crystal; symmetry; system; theory; remark; result; lab value
Si2CGe; R3m; -; GGA-PBE; -; density of states within about 0.2 eV of the Fermi level 0.226 states/eV per atom; -
Ti2BiLiO6; R3; -; MACE-MPA-0 (machine-learned potential); -; formation energy -2.6 eV per atom; -
WMoS2Se2; P-6m2; -; PET-OMAD-S+D3(BJ) (machine-learned potential); -; volume 18 Å³ per atom; -
NbLaBa2S6; C2/m; +1.6% biaxial strain in the (001) plane; GGA-PBE; -; theoretical band gap 0.8 eV; -
NiWO4; P2/c; +3% uniaxial strain along [100], other dimensions held; r²SCAN; not the ground state; "largest spin moment on one atom 1.662 μB; energy relative to the unstrained cell 7.013 meV/atom; uniaxial stress, positive in tension 6.942 GPa"; unstrained NiWO4 (P2/c): ordered moment = 2.25 μB (single crystal, for Ni, single-crystal neutron diffraction)
NbTa5; P2/m; +1.5% biaxial strain in the (001) plane; r²SCAN; -; "longest distance from Nb to its first shell of neighbours 2.908 Å; strain normal to the (001) plane -1.627 %"; -
lead sulfide; P6_3/mmc; started as wurtzite; r²SCAN0; -; theoretical band gap 2.9 eV; PbS (NaCl type, Fm-3m): band gap = 0.42 eV (300 K, direct)
hexagonal boron nitride; -; -1.5% biaxial strain in the (0001) plane; GW (G0W0 from PBEsol); -; theoretical smallest direct gap 5.279 eV; BN (hexagonal layered, P63/mmc): smallest direct gap = 6.36 eV (film, 300 K, photocurrent excitation spectroscopy)
RuNiSi2; P21; -2% uniaxial strain along [010]; r²SCAN; -; "longest distance from Ni to its first shell of neighbours 2.894 Å; mean transverse strain 0.720 %"; -
SrCr2F10; C2; -; PBE+U; -; volume 17 Å³ per atom; -
cubic perovskite lanthanum aluminate; -; +0.5% biaxial strain in the (001) plane; PET-OMat-S (machine-learned potential); -; volume 11 Å³ per atom; unstrained LaAlO3 (Pm-3m): volume = 11.08 Å³/atom (diffraction)
ordered Ba0.5Ca0.5O; P4/mmm; on the lattice of BaSrO2; HSE06@PBE; -; theoretical band gap 3.8 eV; -
HfS2; -; sheet; GGA-PBEsol; -; electron affinity 5.3 eV; -
manganese(II,III) oxide; Fd-3m; at 8 GPa; GGA-PBEsol; -; largest spin moment on one atom 3.445 μB; Mn3O4 (hausmannite, I41/amd) at ambient pressure: ordered moment = 3.25 μB (for Mn, 4.7 K, octahedral B' site)
AlBN2; R3m; -2% biaxial strain in the (0001) plane; PET-OMat-S (machine-learned potential); -; lowest optical phonon at the zone centre (negative if imaginary) 310.1 cm⁻¹; -
ordered PtS0.5Se1.5; -; 2D sheet, +4.8% biaxial strain in its plane; GGA-PBEsol; -; "energy relative to the unstrained cell 51.42 meV/atom; mean in-plane stress, positive in tension 4.149 N/m"; -
TiGe; Fm-3m; -; GGA-PBE; -; formation energy -0.5 eV per atom; -
Sr2MnVO6; P4/mmm; -; GGA-PBEsol; -; bulk modulus 178 GPa; -
CoZnTe2; R3m; -; GGA-PBE; -; "density of states within about 0.2 eV of the Fermi level 0.605 states/eV per atom; mean Fermi velocity 3.536 10⁵ m/s; spin polarisation near the Fermi level -11.72 %; largest spin moment on one atom 1.433 μB"; -
HfZr2CrN4; P4mm; -; GGA-PBE; not the ground state; "density of states within about 0.2 eV of the Fermi level 0.350 states/eV per atom; spin polarisation near the Fermi level 13.59 %; largest spin moment on one atom 2.777 μB"; -
Cd2AsI; P3m1; -; PBE+D3(BJ); -; formation energy -0.3 eV per atom; -
Fe3Co4Pt; Cmmm; +2.4% uniaxial strain along [001]; AM05; -; net magnetic moment 1.9 μB per atom; -
LaSi6; Cmcm; -; PET-OMat-S (machine-learned potential); -; formation energy -0.1 eV per atom; -
Tl3Br2I; P-6m2; -; AM05; -; "mean electronic relative permittivity 5.476; long-wavelength refractive index (mean over directions) 2.340"; -